MACE-MPA-0 (machine-learned potential) predicts that As incorporated on the N sublattice in 2H-AlN (1 in 18) has a substitution energy E<sub>sub</sub> of 5.01 eV.
DFT (r2SCAN) predicts that B incorporated on the C sublattice in HfZr<sub>2</sub>CN<sub>2</sub> (P-3m1) (1 in 4) has a substitution energy E<sub>sub</sub> of 0.98 eV.
PET-OMAD-S (machine-learned potential) gives the (10-10) surface of ZrTi<sub>2</sub>N<sub>3</sub> (zirconium titanium nitride) (P-3m1) (8.0 Å film) a surface energy of 2.97 J/m^2.
DFT (r2SCAN) predicts that CaC<sub>2</sub>-II has a cell length a of 6.607 Å, a lattice parameter b of 4.172 Å, a lattice parameter c of 7.342 Å, a density of 2.196 g cm⁻³, an average distance from each atom to its closest neighbor of 1.692 Å and an angle between the a and c axes of the conventional cell of 106.7 °. Experimentally, CaC2 (C2/c) has a = 6.6, b = 4.19, c = 7.31 Å (83 K, on the paper's own axes) and a density of 2.17 g/cm³ (II, X-ray density).